α-GeSe (Pnma, #62), atomically thin sheet, 2L; rSCAN; electron affinity 3.5 eV; vs experimental value: GeSe (Pnma): electron affinity 4.27 eV (ionisation energy less the band gap)
ordered Sn₀.₅Ge₀.₅O₂(001) slab (I4₁/a, #88), 8.2 Å thin film; PBE; electron affinity 6.7 eV